Simulation summary

## hexagonal perovskite Ba5Nb4O15
HSE06 results
electronic part of the relative permittivity (εel): 4.37
frequency of the lowest-lying optic mode at the zone centre: 59 cm⁻¹
highest zone-centre vibrational frequency including the LO shift: 878 cm⁻¹

## trigonal N1 O1 Zr4 in P-3m1
r2SCAN results
B0: 170 GPa

## orthorhombic zirconium pentatelluride in Cmcm
r²SCAN+rVV10 results
ΔHf: -0.57 eV atom⁻¹

## NbZn2Ga in P4/mmm
isotropic Eliashberg theory in r²SCAN results
Tc (iso. Eliashberg, r2SCAN, incl. any SOC correction): 0.0 K

## Na2Ge(OH)6 in R-3
HSE06 results
computed Eg^dir: 6.27 eV
computed band gap including spin-orbit coupling: 6.26 eV

## orthorhombic Ca2 O3 Y1 in Immm
r2SCAN results
B0: 131 GPa

## Mg2Ge3O8 in P4332
r2SCAN results
computed Eg^dir: 4.26 eV

## monoclinic B3 Nb1 in C2/c
r2SCAN results
second-largest principal plasma energy ħω_p as a fraction of the largest: 0.98
flat-surface solar absorptance: 38 %
visible light transmittance of a film 10 nm thick: 25 %
Q_LSP (−ε′/ε″) at 633 nm: 0.17
reflectance R at λ = 633 nm: 57 %
polarization-dependent reflectance difference (633 nm): 8 points

## cubic Bi1 Pt1 Sc1 in F-43m
r²SCAN+rVV10 results
photon-energy span of the hyperbolic band: 0.00 eV
C*ab: 3
lightness in CIE L*a*b* colour space: 75.5
red–green coordinate a*: 2
CIE b*: -3
flat-surface solar absorptance: 54 %

## rhombohedral Ge1 Sc2 Te1 in R3m, spin-paired calculation
r²SCAN+rVV10 results
V/N: 23.4 Å³/atom

## orthorhombic Ag2 Ca1 in Imma
a learned potential, harmonic, on a structure that the potential relaxed and DFT didn't results
lowest Γ-point optical phonon frequency from a machine-learned potential (negative if imaginary): 56 cm⁻¹
highest Γ-point phonon frequency without LO-TO splitting (machine-learning potential): 200 cm⁻¹
lowest phonon frequency at cell-doubling wavevectors from a machine-learning potential (negative if imaginary): 27 cm⁻¹
wavenumber of the largest imaginary mode from a machine-learned force field (written as negative, 0 if absent): 0 cm⁻¹
upper limit of the phonon spectrum predicted by an ML potential: 203 cm⁻¹
average phonon frequency from a machine-learning interatomic potential: 114 cm⁻¹

## α-quartz BeF2 in P3121
r²SCAN+U results
ΔHf: -3.52 eV atom⁻¹
measured: formation enthalpy = -1026.8 kJ/mol (quartz type, 298 K)

## rhombohedral lanthanum yttriate in R3c
DD-r²SCANH with spin-orbit coupling results
Eg^dir − Eg (DD-r2SCANH): 0.23 eV

## orthorhombic Ta5 V1 in Cmmm, (1 5 1) surface
r2SCAN results
surface energy γ: 2.75 J/m2

## tetragonal Ba1 Mg6 Zn2 in P4/mmm
vdW-DF-cx results
net magnetic moment μ: 0.00 Bohr magnetons per atom

## FeAs4 in C2/m
r2SCAN results
density ρ: 6.52 g cm⁻³
energy relative to competing phases: 12 meV/atom
cohesion energy: 3.30 eV atom⁻¹

## Li2GeO3 in C2/c
r2SCAN results
density ρ: 4.45 g cm⁻³
energy relative to competing phases: -42 meV/atom
cohesion energy: 4.73 eV atom⁻¹
measured: Li2GeO3 (Cmc21): density = 3.5 g/cm³ (single crystal, 293 K, ultrasonic velocity)

## hexagonal FeInO3 in P63/mmc
Boltzmann equation in r²SCAN results
Wigner coherence term as a fraction of the total lattice thermal conductivity at room temperature (r2SCAN, Boltzmann transport): 1.61 %
average phonon linewidth-to-frequency ratio at room temperature from the Boltzmann transport equation with r2SCAN: 1.61 %

## orthorhombic Cr2 O8 Pb1 Se1 in Cmmm
r²SCAN+U results
density ρ: 6.73 g cm⁻³
energy relative to competing phases: 204 meV/atom

## tetragonal F5 Li5 Ni2 O2 in I4/mmm
r²SCAN+U results
B0: 109 GPa

## SiSe in Cmcm
r²SCAN+D4 results
net magnetic moment μ: 0.00 Bohr magnetons per atom

## L12 Ni3Cu, (1 1 0) surface
r2SCAN results
surface energy γ: 2.33 J/m2

## trigonal Br1 Ge1 I1 in P3m1
a calculation of effective masses (r²SCAN on HSE06+D3's structure, without spin-orbit coupling) results
splitting between the spin-up and spin-down valence band maxima: 0.00 eV

## rhombohedral La1 Se8 Zr4 in R-3m
r2SCAN results
ΔHf: -1.73 eV atom⁻¹

## CsCl-type MgPd in Pm-3m, (2 2 1) surface
r2SCAN results
work function φ: 3.96 eV

## orthorhombic Ga9 Lu3 Pt2 in Immm
r2SCAN results
B0: 102 GPa

## orthorhombic Hg1 K1 O9 P3 in P212121
r²SCANh results
V/N: 14.0 Å³/atom
measured: volume = 13.96 Å³/atom (diffraction)

## rhombohedral Ho6 O12 Pu1 in R-3
r²SCAN with the gap of HSE06, with independent particles results
248 nm k value of the film: 0.35
refractive index n of the film at 248 nm: 2.25

## tetragonal Be2 Ge1 N4 Si1 in I-4
r2SCAN results
density ρ: 4.15 g cm⁻³
energy relative to competing phases: 7 meV/atom
cohesion energy: 5.49 eV atom⁻¹

## trigonal barium zinc oxide in P3121
B3LYP results
V/N: 17.4 Å³/atom
measured: volume = 17.00 Å³/atom (diffraction)

## tetragonal Ag1 Cu1 Ge1 Te4 Zn1 in I-4, (1 1 0) surface
r2SCAN results
surface energy γ: 0.44 J/m2

## monoclinic Al1 Ga2 Te3 in C2/m
r²SCAN+rVV10 results
ΔHf: -0.43 eV atom⁻¹